As2SSc6 (P-62m) | r²SCAN | bulk modulus: 93 GPa
AuO4P (C2/c) | HSE | volume: 14.7 Å³/atom
C3Cr7 (Pnma), (101) face, spin-paired calculation | GGA-PBEsol | work function: 4.36 eV
CaO4Rh2 (Pnma) | r2SCAN+rVV10 | bulk modulus: 210 GPa
ordered Cu2Ge0.125Si0.875Se2S (Pm) | r2SCANh | calculated band gap: 1.41 eV
CaNiP2O7 (P-1) | r2SCAN+U | bulk modulus: 87 GPa
GaV (P4/mmm), (101) face | BEEF-vdW, on RPBE's structures | adsorption energy of COOH by BEEF-vdW: -1.04 eV | adsorption energy of COOH less that of HCOO by BEEF-vdW: 1.07 eV | adsorption energy of HCOO by BEEF-vdW: -2.11 eV
Zr2Mo2C3 (R-3m) | r²SCAN | mean surface energy of the equilibrium shape: 1.88 J/m² | share of the equilibrium shape on its main form of face: 57 % | flatness of the equilibrium shape: 1 | elongation of the equilibrium shape: 1.1 | sphericity of the equilibrium shape: 0.85 | formation energy of a 5 nm particle: -0.372 eV per atom
As2Se2Te (P21/c) | HSE | calculated least direct gap: 2.08 eV | calculated band gap with spin-orbit coupling: 1.85 eV [measured: As2Se2Te (amorphous): optical gap 1.01 eV (optical absorption edge)]
As2Ba3O6 (R-3m) | r²SCAN | calculated least direct gap: 3.40 eV
La3MgAlS7 (P63) | HSEsol | calculated least direct gap: 3.45 eV | calculated band gap with spin-orbit coupling: 3.09 eV | density: 4.29 g/cm³ | energy above competing phases: -11 meV/atom
Rb16Li8GaAl7H48 (C2/m) | r2SCANh | formation energy: -0.35 eV/atom
Te5Ti (Cmcm) | vdW-DF3-opt2 | magnetic moment: 0.00 μB/atom
B2CoFe2 (Cmmm) | r²SCAN | magnetic moment: 1.32 μB/atom
AuGaMg2 (P21/m) | r²SCAN | shear modulus: 30 GPa | Young's modulus: 78 GPa
1T-TiS2 (P-3m1) | r2SCAN+D4 | formation energy: -1.52 eV/atom [measured: formation enthalpy -407 kJ/mol (powder, thermochemical tables of Kubaschewski et al.)]
Zr4BN3 (Pm-3m) | r2SCAN+rVV10 | magnetic moment: 0.00 μB/atom
cubic Laves phase Fe2Zr | r²SCAN | bulk modulus: 135 GPa [measured: bulk modulus 129 GPa (polycrystal, sound velocities)]
AgCd2GaS4 (Pmn21) | r²SCAN | calculated band gap: 1.59 eV [measured: optical gap 2.15 eV (orthorhombic, 300 K)]
Ga2O8V3 (Cmce), (011) face | r²SCAN | work function: 4.76 eV
As2GePbPd4 (Imm2) | r2SCAN+rVV10 | surface energy of the lowest termination of the easiest face: 0.96 J/m² | work function of the lowest termination of the easiest face: 4.22 eV
Ga2Ho3Ni6 (Im-3m) | r²SCAN | volume: 15.4 Å³/atom
Dy2S3 (Pnma) | r²SCAN (remark: 4f levels left out) | calculated band gap: 1.03 eV [measured: band gap 1.77 eV (orthorhombic)]
AgF64H16Na15Pt8 (C2) | HSE | calculated band gap with spin-orbit coupling: 3.81 eV